{"compound": "monoclinic Al1 N2 Y1", "space_group": "C2/m, monoclinic", "method": "WC", "electron effective mass [m_e]": 0.33}
{"compound": "tetragonal carbon dioxide", "space_group": "P42/mnm, tetragonal", "system": "P = 4 GPa", "observed": "CO2 (Pa-3) at ambient pressure: volume 14.82 Å³/atom (150 K, diffraction)", "method": "vdW-DF3-opt1", "V/N [A^3/atom]": 11.0}
{"compound": "Ba2ZnO3", "space_group": "P-3m1", "method": "DFT-LDA", "computed band gap [eV]": 2.07}
{"compound": "orthorhombic indium vanadate", "method": "HSE06+BSE", "ground-state direct-exciton binding energy [eV]": 1.133, "optical gap (lowest bright exciton) [eV]": 3.870, "RI at 589 nm (incl. excitons)": 2.073}